Calculated properties

compound & space group & case & theory & remark & result & observed \\
\hline
SnGe5Si2 & Cm & - & PET-OMat-S (machine-learned potential) & - & average volume per atom 24 Å^3/atom & - \\
TiSi$_{4}$C$_{5}$ & R3m & - & PET-MAD-S 1.6 (machine-learned potential) & - & E$_{f}$ -0.3 eV per atom & - \\
Ba$_{2}$LaSbO$_{6}$ & R$\bar{3}$ & - & PBEsol & - & average volume per atom 16 Å^3/atom & - \\
ordered In$_{0.5}$Ga$_{0.5}$P$_{0.5}$As$_{0.5}$ & P3m1 & - & PBEsol & without LO-TO splitting & highest-frequency Γ mode without LO–TO splitting 317 cm^-1 & - \\
Ga$_{4}$NAsSb$_{2}$ & R3m & - & MACE-MPA-0 (machine-learned potential) & without LO-TO splitting & highest-frequency Γ mode without LO–TO splitting 531 cm^-1 & - \\
quartz (silicon dioxide) & P3$_{1}$21 & -1% [0001] uniaxial strain & BKS (force field) & - & E(ε) − E(0) 0.418 meV atom⁻¹; stress along the uniaxial loading direction (positive for tension) -1.048 GPa & - \\
kesterite copper zinc silicon selenide & - & - & mBJ & - & computed bandgap 1.5 eV & Cu2ZnSiSe4 (orthorhombic, wurtzite-derived, Pmn21): band gap = 2.2 eV \\
Ru$_{2}$CoNiSi$_{8}$ & Cm & -1% [010] uniaxial strain & PET-OMat-S (machine-learned potential) & - & E(ε) − E(0) 0.673 meV atom⁻¹; stress along the uniaxial loading direction (positive for tension) -1.538 GPa & - \\
Sn2Ge3SiN8 & C2/m & +1.6% uniaxial strain along [100], other dimensions held & MACE-MPA-0 (machine-learned potential) & - & E(ε) − E(0) 3.102 meV atom⁻¹; stress along the uniaxial loading direction (positive for tension) 5.582 GPa & - \\
Mn$_{3}$Rh$_{3}$Sn$_{2}$ & P4mm & - & PET-OMat-S (machine-learned potential) & - & E$_{f}$ -0.1 eV per atom & - \\
ordered Ge$_{0.5}$Si$_{0.5}$O$_{2}$ & C222$_{1}$ & - & PBE & - & m$_{e}$* 0.54 m0 & - \\
In2TeSe & R3m & - & LDA & - & E$_{f}$ -0.4 eV per atom & - \\
wurtzite BAs & P63mc & - & PET-OMAD-S (machine-learned potential) & - & average volume per atom 14 Å^3/atom & BAs (F-43m): volume = 13.63 Å³/atom (diffraction) \\
Ta2CS2 & - & sheet & PBE+SOC & - & electron work function 5.4 eV & - \\
PbCd2SeTe2 & Imm2 & at 2 GPa & r2SCAN & - & longest Se–X distance (X = first-shell neighbor) 2.911 angstrom; volumetric strain -4.666 % & - \\
CdZn$_{5}$O$_{6}$ & Pmm2 & +2.4% biaxial strain parallel to (001), zero out-of-plane strain & PBEsol & - & m$_{e}$* 0.08 m0 & - \\
ordered Cd$_{0.25}$Zn$_{0.75}$Se$_{0.5}$Te$_{0.5}$ & Pm & - & PET-OMAD-S (machine-learned potential) & without LO-TO splitting & highest-frequency Γ mode without LO–TO splitting 211 cm^-1 & - \\
YScGa$_{2}$O$_{6}$ & P$\bar{3}$m1 & - & r2SCAN & - & theoretical density 5.226 g/cm^3; mean distance to the closest neighbouring atom 1.985 angstrom; cell parameter a 3.404 angstrom; unit cell dimension c 11.70 angstrom; mean Ga-site bond distance (CN = 5) 1.947 angstrom & - \\
BaSnO$_{2}$ & P4mm & - & GW (G0W0@PBE) & - & computed bandgap 1.7 eV & - \\
Zr$_{12}$MnCoTe$_{4}$ & P$\bar{6}$2m & +2% isotropic strain within the (0001) plane & LDA & - & lattice strain Δd/d$_{0}$ of the (0001) planes -1.581 % & - \\
GeSSe & Pc & - & r2SCAN0 & doubtful: it includes the strain energy of another functional's geometry & energy relative to the ordered I212121 structure 0.328 meV atom⁻¹ & - \\
PdCo$_{3}$Si$_{4}$ & R3 & - & PBE & without LO-TO splitting & highest-frequency Γ mode without LO–TO splitting 394 cm^-1 & - \\
α-zinc thioaluminate & - & - & PW91 & - & average volume per atom 18 Å^3/atom & volume = 17.88 Å³/atom (diffraction) \\
YLuAl2O6 & P-3m1 & +2.4% uniaxial strain along [0001] & HSE06@PBE & - & computed lowest direct bandgap 5.757 eV & - \\